We ran r2SCAN on CaPtO3 in Cmcm and found that its volume is 11.4 Å^3/atom. In experiments on it, the volume is 11.40 Å³/atom (diffraction).
We ran HSE06 on AgAuSe4 in P2/c, monoclinic and found that its calculated band gap is 0.55 eV.
When TaFeNiGa in I-4m2 is calculated with PBEsol, the density of electronic states g(E) within roughly 0.4 eV on either side of the Fermi level is 0.701 states/eV per atom, the spin polarization near the Fermi level is -0.66 %, the ω_max(Γ) of the simulation cell is 246.8 cm-1 and the highest spin magnetic moment among all atomic sites is 1.049 Bohr magnetons.
When Zn3CdSe3Te in P3m1, trigonal is calculated with r2SCAN, the hole conductivity effective mass (directional harmonic mean) is 0.297 m_0.
We ran PBEsol+DMFT on vanadium digermanide (VGe2) in I4/mmm, tetragonal (applied [001]–[110] shear of +3.6%) and found that its maximum long-time d-shell magnetic moment in the paramagnetic phase is 0.212 Bohr magnetons, its largest equal-time local magnetic moment of any d shell is 1.903 Bohr magnetons and its quasiparticle mass enhancement is 1.247.
We ran PET-MAD-S 1.6 (machine-learned potential) on Rh2Ni2Mg3In in Fmmm (+3% biaxial strain in the (100) plane, other dimensions held) and found that its strain energy per atom is 19.44 meV per atom and its ⟨σ_∥⟩ (tension positive) is 6.616 GPa.
We ran SevenNet-l3i5 (machine-learned potential) on CdAs2PbO6 in R3, rhombohedral and found that its softest optical mode frequency at q = 0 (negative if unstable) is 38.25 cm-1.
When GaIrS in Pmn21, orthorhombic is calculated with HSE06 (remark: doubtful), the electron band mass is 0.56 m_0.